DFT results

With GGA-PBEsol, we obtain for Cd3HgS4 (P3m1) a directionally averaged hole effective mass (harmonic mean) of 0.204 m_0. Calculations on CdSnO3 (Pnma) (+1.5% uniaxial strain along [010]) with GGA-PBE yield an electron band mass of 0.14 m_0. With GGA-PBE, we obtain for Al3Ru2Ti3 (Pmm2, No. 25) (uniaxial strain ε = +1.6% along [100]) a maximum first-shell Al–neighbour separation r_max of 3.227 Å and an average transverse strain of -0.602 %. With GGA-PBEsol, we obtain for CrTiN2 (P-3m1, No. 164) (+1% biaxial strain parallel to (0001), zero out-of-plane strain) a net spin moment of 0.6 Bohr magnetons per atom. Calculations on CdZnSeS (Pmm2) (-2% biaxial strain in the (001) plane) with r²SCAN yield a strain energy Es of 3.937 meV per atom and an average in-plane stress (tensile positive) of -1.348 GPa. Calculations on cubic HfO2 (Fm-3m) with MACE-MPA-0 (machine-learned potential) yield an average volume per atom of 11 Å³ per atom. In the lab, it shows a volume of 11.15 Å³/atom (diffraction). Calculations on In8PAs7 (R3, No. 146) (uniaxial strain ε = +1.5% along [1-100]) with GGA-PBE yield an average transverse strain of -0.411 %. Calculations on ZnMg3Si2O8 (R-3m, No. 166) (+2.4% biaxial strain parallel to (0001), zero out-of-plane strain) with GGA-PBE yield an electron band mass of 0.34 m_0. Calculations on MoW3O12 (Cm, No. 8) (uniaxial strain ε = -1.2% along [100]) with r²SCAN yield a calculated electronic band gap of 1.4 eV. With GGA-PBE, we obtain for Cs2CdSnCl6 (P4/mmm) an electron band mass of 0.37 m_0. With rVV10, we obtain for Mo3WSeTe7 (P3m1, No. 156) (+0.75% (0001) biaxial strain) an electron band mass of 0.52 m_0. Calculations on rutile NiF2 (P42/mnm) with GGA-PBE yield a G_Hill of 39.87 GPa, an aggregate Young's modulus Y (VRH) of 106.6 GPa, a maximum atom-resolved spin moment of 1.655 μB, a ν (Hill average) of 0.337 and a vL (polycrystal) of 5.905 km s⁻¹. In experiments on it, the shear modulus is 45.9 GPa (rutile, 300 K, Hill average from single-crystal elastic constants, ultrasonic pulse), the ordered moment is 1.99 μB (rutile, powder, for Ni, neutron diffraction), the Poisson's ratio is 0.331 (rutile, 300 K, Hill average from single-crystal elastic constants, ultrasonic pulse) and the longitudinal speed of sound is 6.147 km/s (rutile, 300 K, isotropic Hill average from single-crystal elastic constants, ultrasonic pulse). Calculations on Zn2Pb4SeTe5 (Pm, No. 6) with GGA-PBE yield an average volume per atom of 35 Å³ per atom. With GGA-PBE, we obtain for lanthanum gallium oxide (LaGaO3) (Imma, No. 74) a ρ of 7.019 g/cc, a mean nearest-neighbour distance of 2.079 Å, a unit cell dimension a of 5.535 Å, a unit cell dimension b of 7.849 Å, a c of 5.589 Å and a shortest Ga–X distance (X any atom) of 1.999 Å. Experiment gives LaGaO3 (perovskite, Pnma) a density of 7.208 g/cm³ (from unit-cell volume). Calculations on CuAu-ordered Ga2AsP with SCAN yield an average volume per atom of 22 Å³ per atom. Calculations on a sheet of ZrTiSn2S8 (+4% biaxial strain in its plane) with optB88-vdW yield an electron affinity (EA) of 6.8 eV. With GGA-PBE, we obtain for Hg3CdS2Te2 (P4/mmm) an average volume per atom of 26 Å³ per atom. With GGA-PBEsol, we obtain for SnGe5N8 (Pm, No. 6) (-1.2% (001) biaxial strain) a strain energy Es of 3.317 meV per atom and an average in-plane stress (tensile positive) of -3.273 GPa. Calculations on Pt2MoW (Pm, No. 6) (uniaxial strain ε = +4.5% along [001]) with r²SCAN yield an average volume per atom of 16 Å³ per atom. Calculations on rock-salt caesium chloride (Fm-3m, No. 225) with GGA-PBEsol yield an average volume per atom of 41 Å³ per atom. As measured, it has a volume of 43.24 Å³/atom (diffraction). With PBE+D4, we obtain for zinc orthosilicate (Zn2SiO4) (Fd-3m, No. 227) (remark: doubtful: it includes the strain energy of another functional's geometry) an E_f of -2.0 eV atom⁻¹. In the lab, Zn2SiO4 (R-3) shows a formation enthalpy of -1644 kJ/mol. With GGA-PBEsol, we obtain for a 2D sheet of WSSe (biaxial in-plane strain ε = -0.8%) a strain energy Es of 2.151 meV per atom and an average in-plane stress (tensile positive) of -1.394 N/m. Calculations on Pd5Ta (F-43m, No. 216) with GGA-PBE yield an average volume per atom of 16 Å³ per atom. Calculations on InPt6Sb (P4/mmm, No. 123) with GGA-PBEsol yield a calculated electronic band gap of 0.0 eV.